Computed values

formula, symmetry, system, method, remark, atomic volume [Å³ per atom], measured
TaNb2W2V, Cmmm, -, hybrid DFT (HSE06), -, 16.3, -
Ru2NiAl3, P-3m1, -, hybrid DFT (HSE06), -, 12.6, -
MgNiO2, I41/amd, -, DFT (PBEsol), not the ground state, 9.1, -
Lu4N2O3, C2/m, -, DFT (PBEsol), -, 14.3, -
MgPb3Se3Te, R3m, -, DFT-LDA, -, 29.3, -
IrBiP, P21/c, -, hybrid DFT (HSE06), -, 19.5, -
ordered Hf0.5Ti0.5SiS4, I-4m2, uniaxial strain ε = -1.5% along [100], rev-vdW-DF2, -, 19.8, -
Hf4IrAu, P4/mmm, -, DFT (r2SCAN), -, 19.5, -
TlSe-type InGaTe2, I4/mcm, -1% biaxial strain in the (110) plane, HISS, -, 30.2, -
RhPt2Sn, P4/mmm, -, DFT-LDA, -, 15.4, -
RbAcSe2, P63/mmc, -, DFT (PBEsol), -, 35.3, -
PbGe5C2, Pmm2, -, DFT (PBEsol), -, 18.6, -
BaIrGe, P4/nmm, -3% (001) biaxial strain, hybrid DFT (HSE06), -, 28.3, -
MgB2SeS3, Cm, +0.75% (100) biaxial strain, DFT-LDA, -, 17.1, -
Ag3AuSe2, R32, -, hybrid DFT (HSE06), -, 22.6, Ag3AuSe2 (I4132): volume 20.62 Å³/atom (diffraction)
SrGeBr6, Fm-3m, -, r²SCAN+rVV10+SOC, -, 41.1, -
Co2ZrGe2, I4/mmm, +1.6% (110) biaxial strain, PET-OMat-S (machine-learned potential), -, 15.0, -
Ag2ZnGeTe4, I-42m, -, r²SCAN+SOC, -, 30.7, -
LuAuGe, P63mc, uniaxial strain ε = +2% along [1-100], DFT (r2SCAN), -, 20.0, unstrained LuAuGe (P63mc): volume 19.68 Å³/atom (diffraction)
Pb3ZnSe3Te, R3m, -, HSEsol, -, 27.1, -
InAlSe2Te, Cm, -1.6% (001) biaxial strain, HSE06+D3(BJ), -, 24.0, -
Li2AgPS4, I-42m, -, DFT (r2SCAN), -, 19.9, -
TaMo3S4Se2Te2, P3m1, -, r²SCAN+D3(BJ), -, 20.5, -
YGeBi, Cmcm, -, hybrid DFT (HSE06), -, 25.4, -
Rh5Cd, P4/mmm, uniaxial strain ε = +1.2% along [110], r²SCAN+rVV10, -, 14.4, -
Al7P6As, R3m, -, PET-MAD-S 1.6 (machine-learned potential), -, 20.8, -
MgSe2, R-3m, -, DFT-LDA, -, 24.5, -
CrB-type YGe, Cmcm, -, vdW-DF3-opt1, -, 22.1, -
BaSeBr, Immm, -, PET-OMAD-S+D3(BJ) (machine-learned potential), -, 33.4, -
α-B, -, -, DFT-LDA, -, 7.0, volume 7.32 Å³/atom (diffraction)
Cs2K2ZnBi2, R-3m, -, hybrid DFT (HSE06), -, 50.6, -
FeAu2Cu, P4/mmm, -, DFT (PBEsol), -, 14.3, -